Simulation summary

Within AM05, LiScAlBiO6 (space group R3) (-1.5% uniaxial strain along [1-100]) is found to have a calculated electronic band gap of 0.84 eV.
Within DFT-HSE06, Pb4HgSe2Te3 (space group R3m) is found to have a calculated E_g^dir of 1.169 eV.
Within DFT-HSE06, Fe5Ga (space group Cmmm) (-1.6% isotropic strain within the (001) plane) is found to have a calculated electronic band gap of 0.00 eV.
Mg2ScSn (space group P4/mmm) (external pressure of 4 GPa) was studied in DFT-HSE06 (remark: without LO-TO splitting), where its highest Γ-point phonon frequency equals 298 cm⁻¹.
Within r²SCAN+rVV10, H2Pb2SOI2 (space group Cm) is found to have a calculated density of 6.064 g/cm^3, an average nearest-neighbor distance of 1.950 Å, a cell parameter a of 13.87 Å, a lattice constant b of 4.233 Å, a unit-cell parameter c of 8.128 Å and an interaxial angle β in the conventional cell of 124.5 °.
TiGeSi2O8 (space group Immm) (ε_biax = +1.6% in the (001) plane, all other strains zero) was studied in DFT-HSE06, where its calculated electronic band gap equals 3.46 eV.
Within DFT-PBEsol, ordered BaIn0.5Ga1.5 (space group Cm) is found to have a cell parameter a of 11.30 Å, a lattice constant b of 4.937 Å, a unit-cell parameter c of 7.837 Å, a calculated density of 6.276 g/cm^3, an average nearest-neighbor distance of 2.950 Å and an interaxial angle β in the conventional cell of 133.6 °.
CuAl5 (space group Pmmm) was studied in DFT-PBEsol, where its V/N equals 15.2 A^3/atom.
Within DFT-r2SCAN, GaAl3 (space group C2/m) is found to have a V/N of 16.2 A^3/atom.
Ag3NbSe2Te2 (space group Cmm2) was studied in DFT-r2SCAN, where its m_h* (harmonic average over directions) equals 0.508 m_e, its G_VRH equals 10.88 GPa, its Hill-averaged Young's modulus equals 28.09 GPa, its Poisson's ratio from the Hill-averaged bulk and shear moduli equals 0.290 and its longitudinal wave velocity of the polycrystalline aggregate equals 2.588 km s⁻¹.
SrPtCu4 (space group P-6m2) was studied in PET-OMAD-S (machine-learned potential), where its bulk elastic modulus equals 106 GPa.
CaSe2 (space group I4/mcm) was studied in DFT-PBEsol, where its V/N equals 23.7 A^3/atom.
Within DFT-r2SCAN, alpha-tin monosulfide (space group Pnma) (ε_biax = -2.25% in the (001) plane, all other strains zero) is found to have a calculated E_g^dir of 1.227 eV. Experiment gives unstrained SnS (orthorhombic, Pnma) a smallest direct gap of 1.3 eV (bulk).
AgIn3Sb2Te2 (space group P-4m2) was studied in DFT-PBEsol, where its elastic stiffness constant C44 equals 22.41 GPa, its Poisson's ratio from the Hill-averaged bulk and shear moduli equals 0.328, its longitudinal wave velocity of the polycrystalline aggregate equals 3.361 km s⁻¹, its S-wave velocity of the polycrystalline material equals 1.701 km s⁻¹ and its θ_D from elastic constants equals 175.5 K.
RbK2ReO4 (space group I-4) (external pressure of 10 GPa) was studied in GW (G₀W₀@r²SCAN), where its calculated E_g^dir equals 5.047 eV.
Zr3CuZn2 (space group P4mm) was studied in DFT-HSE06 (remark: doubtful: it includes the strain energy of another functional's geometry), where its E_f equals -0.16 eV per atom.
Within HSE06+BSE, zinc germanate (space group I-42m) is found to have a refractive index at 589 nm including excitonic effects of 1.885. In experiments on Zn2GeO4 (hexagonal, R-3), the refractive index is 1.802 (at 589 nm, along c).
ThOsH6 (space group R-3m) (external pressure of 2 GPa) was studied in SevenNet-l3i5 (machine-learned potential) (remark: without LO-TO splitting), where its highest Γ-point phonon frequency equals 2196 cm⁻¹.
ordered AgIn0.5Ga0.5Se0.5Te1.5 (space group P1) was studied in DFT-HSE06, where its calculated density equals 5.771 g/cm^3, its average nearest-neighbor distance equals 2.603 Å, its cell parameter a equals 6.337 Å, its lattice constant b equals 6.397 Å, its unit-cell parameter c equals 7.551 Å and its average bond length from In to its 4 closest atoms equals 2.759 Å.
BaLa2Ni (space group R3m) was studied in DFT-HSE06, where its lowest Γ-point phonon frequency excluding acoustic modes (imaginary reported as negative) equals 25.97 cm⁻¹.
Within DFT (LDA), WC-type NbN (space group P-6m2) (-3% uniaxial strain along [11-20]) is found to have a DOS within ~0.2 eV of E_F of 0.112 states/eV per atom, an E_strained − E_unstrained of 17.49 meV per atom and an axial stress under uniaxial loading (tensile positive) of -18.18 GPa.
SrAlSi2 (space group P-3m1) was studied in DFT-r2SCAN, where its E_f equals -0.37 eV per atom.
Within DFT-PBEsol, Al2NP (space group R3m) is found to have a lowest Γ-point phonon frequency excluding acoustic modes (imaginary reported as negative) of 72.63 cm⁻¹.
SnSSe (space group P3m1) was studied in HSE06+D3(BJ), where its calculated electronic band gap equals 1.36 eV. In experiments on SnSSe (alloy, P-3m1), the band gap is 1.59 eV (nanostructure, diffuse reflectance).